Calculated properties

Within r2SCAN, O₆Ti₂Zr (space group Cmc2₁, no. 36) is found to have a shear modulus of 41 GPa and a Young's modulus (Y) of 112 GPa.

Within r2SCAN+rVV10, BNb₂S₂ (space group R3̄m, no. 166) is found to have a volume per atom of 16.4 Å3/atom.

Within r2SCAN, LiLuMgN2 (space group P3m1) is found to have a bulk modulus B of 140 GPa.

ordered K₀.₂₅Li₀.₇₅NbO₂ (space group P3̄m1, no. 164) was studied in HSE06, where its theoretical min. direct gap equals 2.36 eV.

Within r2SCAN+rVV10, CsGe₃Rh₄ (space group P4/mmm, no. 123) is found to have a magnetization M of 0.00 μB per atom.

Within r2SCAN+rVV10, Br₂Cl₄KPbRbSn (space group P2₁/m, no. 11) is found to have a formation enthalpy of -1.61 eV per atom.

Within r2SCAN's bands and phonons, by Fröhlich's formula, MgZn3O4 (space group Pmn21) is found to have a larger of the electron and hole Fröhlich coupling constants, using r2SCAN phonons of 3.0.

AlNi₂Si (space group Fm3̄m, no. 225) was studied in r2SCAN, where its volume per atom equals 11.2 Å3/atom.

Hf₂Os₁₀Sc₅Ta₃ (112̄0) (space group R3̄m, no. 166) was studied in r2SCAN, where its vacuum work function equals 4.45 eV.

F₃La (space group Pnma, no. 62) was studied in r2SCAN, at 300 K with vibrations, where its vibrationally corrected r²SCAN volume at 300 K equals 14.46 Å3/atom. When F3La (P-3c1) is measured, the volume is 13.80 Å³/atom (diffraction).

Within the study of adsorption in BEEF-vdW (on RPBE's structures), antifluorite AsRh₂ (110) (slab: large) is found to have a BEEF-vdW ensemble uncertainty in the H adsorption energy of 0.09 eV, a BEEF-vdW ensemble uncertainty in the S adsorption energy of 0.14 eV and a Bayesian error estimate (BEEF-vdW) for the difference in hydrogen and sulfur adsorption energies of 0.08 eV.

ordered Ge₀.₈₇₅Si₀.₁₂₅ (space group P4̄3m, no. 215) was studied in the study of doping limits (r2SCAN, against HSE06's band edges), where its n-type doping limit below the CBM equals -0.45 eV.

Within the RPA on the rivals' mixture (on r2SCAN's orbitals), CoGe₂ (space group Cmce, no. 64) is found to have an energy above the mixture of competing phases (RPA) of 13 meV atom⁻¹.

Mg₅Pt₆Tl (001) (space group P4/nmm, no. 129) was studied in r2SCAN (remark: on (001), S nearest to Tl, H to Pt), where its r2SCAN activation energy for H₂S dissociation from the gas phase equals 0.46 eV, its energy barrier for H₂S dissociation from the molecularly adsorbed state (r²SCAN) equals 0.58 eV and its H₂S dissociation TS energy (r2SCAN) equals 0.46 eV.

B₄Ni (101̄1) (space group R3̄m, no. 166) (non-spin-polarized) was studied in r2SCAN, where its vacuum work function equals 5.75 eV.

Within r2SCAN, BTa (space group Pnma, no. 62) is found to have a shear modulus of 227 GPa and a Young's modulus (Y) of 544 GPa.

Within r2SCAN, IrV₇ (110) (space group I4/mmm, no. 139) is found to have a surface energy of 3.24 J/m^2.

Within r2SCAN+D4, GaGe₂Si₁₅Te₂ (space group Cmc2₁, no. 36) is found to have a volume per atom of 22.2 Å3/atom.

Within r2SCAN, Ba₂IrO₆Ta (100) (space group Fm3̄m, no. 225) is found to have a surface energy of 1.39 J/m^2.

C₆Ga₃Hf₁₀ (space group Pm, no. 6) was studied in r2SCAN, where its volume per atom equals 15.9 Å3/atom.

GeSi2P3 (space group P4/m) was studied in r2SCAN, with faces that a learned potential relaxed and DFT didn't, where its 5 nm particle formation energy from slabs optimized with a machine learning potential rather than DFT equals 0.018 eV per atom.

Within HSE06, TaBr3Cl (space group C2/m) is found to have a formation enthalpy of -1.13 eV per atom.

CsNaSe2 (space group P63/mmc) was studied in r2SCAN+rVV10, where its magnetization M equals 0.00 μB per atom.

LiNbO3-type MgTiO3 (space group R3c) was studied in r2SCAN+U, where its formation enthalpy equals -3.23 eV per atom. In the lab, MgTiO3 (geikielite, rhombohedral, R-3) shows a formation enthalpy of -1573 kJ/mol (298 K).